Calculated properties

- 6H-carborundum (space group P6_3mc), +2.4% biaxial strain in (0001), no Poisson relaxation: DD-PBE0 calculated min. direct gap 4.052 eV; vs measured: unstrained SiC (3C, F-43m): smallest direct gap = 6.0 eV (298 K)
- MgZn3F8 (space group Immm): WC calculated min. direct gap 4.160 eV
- Zn2HfO4 (space group Fd-3m): RS-DDH calculated min. direct gap 4.994 eV
- h-scandium(III) nitride (space group P6_3/mmc): r2SCAN calculated min. direct gap 1.561 eV; vs measured: ScN (rock-salt, Fm-3m): smallest direct gap = 2.1 eV
- hexagonal CsLuSe2 (space group P6_3/mmc), using the CsLuS2 cell parameters: rMS-RPBEl calculated min. direct gap 2.817 eV
- rhombohedral Al5B2P2As5 (space group R3m): SCAN0 calculated min. direct gap 1.944 eV
- orthorhombic Sr2CdO3 (space group Immm), using the Ca2CdO3 cell parameters: MN12-SX calculated min. direct gap 4.391 eV
- monoclinic PtClBr3 (space group Cc): HSE06+D3(BJ) calculated min. direct gap 2.227 eV, hole effective mass mh* harmonically averaged over directions 1.863 mₑ
- Mg5S4Te (space group I-4m2): HISS calculated min. direct gap 3.227 eV
- tetragonal Si2C3 (space group I-4m2): HSE06 calculated min. direct gap 2.569 eV
- Pb2SnSe3 (space group Immm): HSE06 calculated min. direct gap 0.329 eV; vs measured: Pb2SnSe3 (alloy, Fm-3m): band gap = 0.1 eV (film, doped, 2 K, infrared Landau-level magneto-spectroscopy)
- tetragonal InO (indium(II) oxide) (space group I4/mmm): LDA calculated min. direct gap 0.406 eV
- orthorhombic SnO (tin(II) oxide) (space group Pca2_1), at 4 gigapascals: LDA (remark: doubtful: the cell's symmetry or starting geometry may have kept it from a lower structure) calculated min. direct gap 1.593 eV; vs measured: SnO (P4/nmm) at ambient pressure: smallest direct gap = 2.27 eV
- orthorhombic MnPSe (space group Pmn2_1): LDA calculated min. direct gap 0.278 eV
- trigonal Cd6Zn2Se5Te3 (space group P3m1): r2SCAN0 calculated min. direct gap 1.817 eV
- SnZnO2 (space group P63mc): rVV10 calculated min. direct gap 0.639 eV
- rhombohedral In7P5As2 (space group R3m): r2SCAN+rVV10 calculated min. direct gap 0.534 eV
- orthorhombic CClN (space group Pmmn): QSGW calculated min. direct gap 10.32 eV
- SrZnO2 (space group Pnma), at 8 GPa: PBEsol calculated min. direct gap 2.193 eV; vs measured: SrZnO2 (Pnma): band gap = 3.95 eV (nanostructure, optical absorption edge)
- rhombohedral HgAl2Se2 (space group R-3m): MN15 calculated min. direct gap 3.585 eV
- c-boron monoarsenide, uniaxial strain ∥ [001]: +2%: HSE06 calculated min. direct gap 3.979 eV; vs measured: unstrained BAs (zinc blende, F-43m): smallest direct gap = 4.12 eV (300 K, spectroscopic ellipsometry)
- kesterite Cu2CdGeS4 (space group I-4): MS0 calculated min. direct gap 0.780 eV; vs measured: Cu2CdGeS4 (orthorhombic, Pmn21): band gap = 2.05 eV
- TlPS2TeSe (space group P1): LDA calculated min. direct gap 0.388 eV
- GeSiC2 (space group P-6m2), +1.5% uniaxial strain along [1-100], other dimensions held: rev-vdW-DF2 calculated min. direct gap 1.524 eV
- trigonal AlSbSiS (space group P3m1): HSE06+D3(BJ) calculated min. direct gap 1.583 eV
- cubic MgHfIrAl (space group F-43m): HSE06 calculated min. direct gap 1.987 eV, hole effective mass mh* harmonically averaged over directions 0.569 mₑ, isotropic shear modulus μ (Hill approximation) 75.26 GPa, Young's modulus (Voigt–Reuss–Hill average) 195.4 GPa, elastic modulus C11 211.8 GPa, elastic modulus C12 136.0 GPa
- rhombohedral Cd2AlBiO6 (space group R3): PBEsol calculated min. direct gap 0.828 eV
- tetragonal LiBiOSe (space group P4/nmm), (001) biaxial strain, ε = -2.25%: HSE06 calculated min. direct gap 2.403 eV
- trigonal ordered LiSe0.75S0.25 (space group P3m1), [0001]–[11-20] shear strain: +3.6%: DD-r2SCANH calculated min. direct gap 1.760 eV
- tetragonal HfZr2TiO8 (space group I-42m), (001) biaxial strain, ε = +2%: HSEsol calculated min. direct gap 5.138 eV
- tetragonal Ga3P2Sb (space group I-4m2), at 1.5 gigapascals: PBEsol calculated min. direct gap 0.479 eV; vs measured: Ga3P2Sb (alloy, F-43m): band gap = 1.7 eV (film, spectroscopic ellipsometry)
- 2-manganese tetraphosphide: DD-RSH-CAM calculated min. direct gap 2.049 eV; vs measured: MnP4 (monoclinic 8-layer (8L), C2/c): band gap = 0.28 eV (single crystal, thermal gap, twice the resistivity activation energy, resistivity vs temperature)